Computed values

Formula  Symmetry  System  Method  Remark  Result  experimental value
SnPbSSe  Pmm2, No. 25  Cl_Se, 1 in 8  PBE  -  lattice constant a 4.246 Å; lattice constant b 6.065 Å; lattice constant c 4.409 Å; mean distance from the doped site to its 6 nearest neighbours 3.140 Å; change in volume per atom 0.449 %  -
ordered ZrGe0.5Si0.5O4  I-4, No. 82  neutral Vac_O (next to 1 Ge), 24-atom cell, from the pure elements  LDA  doubtful: it includes the strain energy of another functional's geometry  formation energy 4.45 eV  -
IrCu2Al3  Cmmm  -  PET-MAD-S 1.6 (machine-learned potential)  -  formation energy -0.51 eV per atom  -
ordered Ga0.8Al0.2P(100)  Imm2, No. 44  7.8 Å film  PBE  -  electron affinity 4.10 eV  -
cuprite (Cu2O)  -  (111) face, 12.1 Å film  rigid-ion Morse (force field)  -  surface energy 0.73 J/m²  -
wurtzite CdTe(10-10)  -  16.2 Å film  PBEsol  -  ionization energy 5.37 eV  CdTe (F-43m): ionisation energy = 5.78 eV
Na2Se3(110)  Cmc21, No. 36  11.6 Å film  PBEsol  -  surface energy 0.22 J/m²  -
tolbachite (CuCl2)  -  -  SevenNet-0+D3(BJ) (machine-learned potential)  -  volume 21.5 Å³ per atom  volume = 21.92 Å³/atom (diffraction)
Al2O3  R-3, No. 148  Ge_Al (site 1 of 3), 25% Ge  PBE  doubtful: the moment doesn't fit the electron count, so bands are partly filled on this k-mesh  theoretical widest gap near the Fermi level 2.534 eV; theoretical gap between filled and empty levels 0.000 eV  undoped Al2O3 (phase not stated): band gap = 9.0 eV
beta-MoSi2(0001)  P6222, No. 180  4.4 Å film  r2SCAN  -  surface energy 2.16 J/m²  -
hexagonal GaTe  P63/mmc, No. 194  ultrathin sheet, 2 layers  PBE+D3(BJ)  -  theoretical smallest direct gap 1.356 eV  GaTe (P63/mmc): smallest direct gap = 1.45 eV (film, optical transmission)
Ga4P3N  Cm  -  r2SCAN  -  mean distance from P to its 4 nearest neighbours 2.276 Å; mean distance from N to its 4 nearest neighbours 2.041 Å  -